compound	space group	case	functional	remark	result	expt.
TiNbC2	P4/mmm	-	PET-OMAD-S (machine-learned potential)	-	elastic constant C44 125.3 GPa; Poisson's ratio ν_H in the Hill approximation 0.242; aggregate compressional wave velocity V_P 8.479 km/s; S-wave velocity of the polycrystalline material 4.944 km/s; Debye temperature derived from elastic moduli 745.9 K	-
layered CoLiO2	-	at 5 GPa	PBEsol	-	elastic constant C44 76.87 GPa; Poisson's ratio ν_H in the Hill approximation 0.265; aggregate compressional wave velocity V_P 7.755 km/s; S-wave velocity of the polycrystalline material 4.388 km/s; Debye temperature derived from elastic moduli 737.1 K	CoLiO2 (R-3m) at ambient pressure: Poisson's ratio 0.24 (pulse-echo ultrasound), longitudinal speed of sound 6.961 km/s (polycrystal, 95% dense, ultrasonic pulse-echo), transverse speed of sound 4.088 km/s (polycrystal, 95% dense, ultrasonic pulse-echo)
MgGeN2	R3m	-	PET-OMAD-S (machine-learned potential)	-	elastic constant C44 50.21 GPa; Poisson's ratio ν_H in the Hill approximation 0.295; aggregate compressional wave velocity V_P 7.194 km/s; S-wave velocity of the polycrystalline material 3.882 km/s; Debye temperature derived from elastic moduli 563.9 K	-
NiS	P42/mmc	-	PBEsol	-	elastic constant C44 9.39 GPa; Poisson's ratio ν_H in the Hill approximation 0.414; aggregate compressional wave velocity V_P 5.519 km/s; S-wave velocity of the polycrystalline material 2.112 km/s; Debye temperature derived from elastic moduli 287.4 K	NiS (P63/mmc): Debye temperature 373 K (calorimetric, low-temperature heat capacity)
InAlN2	R3m	-	PET-OMAD-S (machine-learned potential)	-	elastic constant C44 59.81 GPa; Poisson's ratio ν_H in the Hill approximation 0.301; empirical Vickers hardness estimate 11.01 GPa; aggregate compressional wave velocity V_P 6.842 km/s; S-wave velocity of the polycrystalline material 3.653 km/s; Debye temperature derived from elastic moduli 517.9 K	-
TiB2	P6/mmm	on the lattice of MgB2	PET-OMAD-S (machine-learned potential)	-	elastic constant C44 150.0 GPa; Poisson's ratio ν_H in the Hill approximation 0.094; aggregate compressional wave velocity V_P 10.01 km/s; S-wave velocity of the polycrystalline material 6.699 km/s; Debye temperature derived from elastic moduli 1030 K	unstrained TiB2 (P6/mmm): C44 260 GPa (single crystal, dynamic resonance), Poisson's ratio 0.11 (298 K), longitudinal speed of sound 10.93 km/s (ceramic of density 4.452 g/cm3), transverse speed of sound 7000 m/s (ceramic), Debye temperature 820 K (calorimetric, low temperature, acoustic modes only convention, low-temperature heat capacity)
AlRu2Mo	P4/mmm	-	SevenNet-0 (machine-learned potential)	-	elastic constant C44 32.31 GPa; Poisson's ratio ν_H in the Hill approximation 0.432; aggregate compressional wave velocity V_P 5.763 km/s; S-wave velocity of the polycrystalline material 1.997 km/s; Debye temperature derived from elastic moduli 278.6 K	-
AlSrSiH	P3m1	-	PET-OMAD-S (machine-learned potential)	-	elastic constant C44 43.54 GPa; Poisson's ratio ν_H in the Hill approximation 0.192; aggregate compressional wave velocity V_P 5.715 km/s; S-wave velocity of the polycrystalline material 3.529 km/s; Debye temperature derived from elastic moduli 439.2 K	-
AlB2N2P	P3m1	-	PBEsol	-	elastic constant C44 83.97 GPa; Poisson's ratio ν_H in the Hill approximation 0.282; aggregate compressional wave velocity V_P 10.42 km/s; S-wave velocity of the polycrystalline material 5.743 km/s; Debye temperature derived from elastic moduli 899.5 K	-
CdSO4	I-4	-	PET-OMAD-S (machine-learned potential)	-	elastic constant C44 7.18 GPa; Poisson's ratio ν_H in the Hill approximation 0.324; aggregate compressional wave velocity V_P 2.822 km/s; S-wave velocity of the polycrystalline material 1.442 km/s; Debye temperature derived from elastic moduli 184.1 K	-
Heusler GaNi2Ti	-	-	PBEsol	-	elastic constant C44 103.2 GPa; Poisson's ratio ν_H in the Hill approximation 0.357; aggregate compressional wave velocity V_P 5.761 km/s; S-wave velocity of the polycrystalline material 2.715 km/s; Debye temperature derived from elastic moduli 394.6 K	-
rock-salt ScSe	Fm-3m	-	PBEsol	-	elastic constant C44 24.08 GPa; Poisson's ratio ν_H in the Hill approximation 0.292; aggregate compressional wave velocity V_P 5.366 km/s; S-wave velocity of the polycrystalline material 2.906 km/s; Debye temperature derived from elastic moduli 357.5 K	-
GaBaGeH	P3m1	-	PET-OMAD-S (machine-learned potential)	-	elastic constant C44 36.32 GPa; Poisson's ratio ν_H in the Hill approximation 0.226; aggregate compressional wave velocity V_P 3.903 km/s; S-wave velocity of the polycrystalline material 2.324 km/s; Debye temperature derived from elastic moduli 279.5 K	-
TiNbCN	P4/mmm	-	MACE-MPA-0 (machine-learned potential)	-	elastic constant C44 139.1 GPa; Poisson's ratio ν_H in the Hill approximation 0.253; aggregate compressional wave velocity V_P 8.930 km/s; S-wave velocity of the polycrystalline material 5.133 km/s; Debye temperature derived from elastic moduli 775.9 K	TiNbCN (alloy, Fm-3m): Poisson's ratio 0.22 (sound velocity)
AlNiRuTi	P4mm	-	MACE-MPA-0 (machine-learned potential)	-	elastic constant C44 82.90 GPa; Poisson's ratio ν_H in the Hill approximation 0.302; aggregate compressional wave velocity V_P 6.392 km/s; S-wave velocity of the polycrystalline material 3.405 km/s; Debye temperature derived from elastic moduli 475.4 K	-
AlCuAg2	I-4m2	-	PBEsol	-	elastic constant C44 56.46 GPa; intraband plasma frequency ω_p (isotropic average) 7.920 eV; ħω_p,ab 8.411 eV; unscreened plasma frequency along c 6.835 eV; direction-averaged ρλ 9.052 10⁻¹⁶ Ω m²; (ρλ)_ab 8.174 10⁻¹⁶ Ω m²	-
Tl3Ca	Pm-3m	-	PBEsol	-	elastic constant C44 20.92 GPa; Poisson's ratio ν_H in the Hill approximation 0.323; aggregate compressional wave velocity V_P 2.449 km/s; S-wave velocity of the polycrystalline material 1.253 km/s; Debye temperature derived from elastic moduli 139.3 K	-
ZrSiC2	P3m1	-	MACE-MPA-0 (machine-learned potential)	-	elastic constant C44 12.96 GPa; Poisson's ratio ν_H in the Hill approximation 0.409; aggregate compressional wave velocity V_P 6.431 km/s; S-wave velocity of the polycrystalline material 2.528 km/s; Debye temperature derived from elastic moduli 358.8 K	-
ZrHfCAs	P3m1	-	SevenNet-l3i5 (machine-learned potential)	doubtful: it relaxed to a cell whose proportions differ from the given one's by over 8%	elastic constant C44 54.94 GPa; Poisson's ratio ν_H in the Hill approximation 0.352; aggregate compressional wave velocity V_P 5.209 km/s; S-wave velocity of the polycrystalline material 2.488 km/s; Debye temperature derived from elastic moduli 327.9 K	-
ScInGaN3	P3m1	-	PET-MAD-S 1.6 (machine-learned potential)	-	elastic constant C44 96.32 GPa; Poisson's ratio ν_H in the Hill approximation 0.294; aggregate compressional wave velocity V_P 7.207 km/s; S-wave velocity of the polycrystalline material 3.891 km/s; Debye temperature derived from elastic moduli 580.6 K	-
half-Heusler NiTiSi	-	-	LDA	-	elastic constant C44 113.9 GPa; Poisson's ratio ν_H in the Hill approximation 0.258; aggregate compressional wave velocity V_P 7.706 km/s; S-wave velocity of the polycrystalline material 4.399 km/s; Debye temperature derived from elastic moduli 609.1 K	-
Pt3Li	Pm-3m	-	PBEsol	-	elastic constant C44 126.9 GPa; Poisson's ratio ν_H in the Hill approximation 0.300; aggregate compressional wave velocity V_P 4.434 km/s; S-wave velocity of the polycrystalline material 2.369 km/s; Debye temperature derived from elastic moduli 326.9 K	-
Al2SbP	P3m1	-	PET-OMAD-S (machine-learned potential)	-	elastic constant C44 27.01 GPa; Poisson's ratio ν_H in the Hill approximation 0.291; empirical Vickers hardness estimate 4.592 GPa; aggregate compressional wave velocity V_P 5.425 km/s; S-wave velocity of the polycrystalline material 2.944 km/s; Debye temperature derived from elastic moduli 336.9 K	-
CaMg2P2	P-3m1	-	PET-OMat-S (machine-learned potential)	-	elastic constant C44 43.45 GPa; Poisson's ratio ν_H in the Hill approximation 0.211; aggregate compressional wave velocity V_P 6.932 km/s; S-wave velocity of the polycrystalline material 4.194 km/s; Debye temperature derived from elastic moduli 494.2 K	-